First-principles data

NbS<sub>2</sub> (niobium(IV) sulfide), neutral Va<sub>Nb</sub> defect in a sheet, 36 atoms per supercell | DFT-r2SCAN | density of states within about 0.4 eV of the Fermi level 0.562 states/eV per atom
Zr<sub>3</sub>C<sub>2</sub> (space group R-3c, #167) | DFT-PBEsol | computed band gap 0.0 eV
scheelite-type lead tungsten oxide | HSE06@PBE | computed smallest direct gap 4.527 eV [experimental value: band gap 4.7 eV (thermoluminescence and photocurrent)]
Ga<sub>3</sub>Al<sub>2</sub>As<sub>2</sub>P<sub>3</sub> (space group Cm, #8) | GFN1-xTB (tight binding) | volume 22 Å³ per atom
Y2AlGaO6 (space group R3) | MACE-MPA-0 (machine-learned potential) | bulk modulus 121 GPa
P-aurous bromide, two-dimensional crystal, 1-layer | vdW-DF-cx | electron affinity 3.6 eV
HfSi<sub>4</sub>C<sub>5</sub> (space group I-4, #82), neutral Va<sub>C</sub> defect (next to 4 Si), 40 atoms per supercell, pure elements as reference | DFT-r2SCAN | defect formation energy 4.2 eV
fluorite-type Al<sub>2</sub>Cu(110) slab, 16.4 Å thick film | DFT-PBEsol | density of states within about 0.2 eV of the Fermi level 0.329 states/eV per atom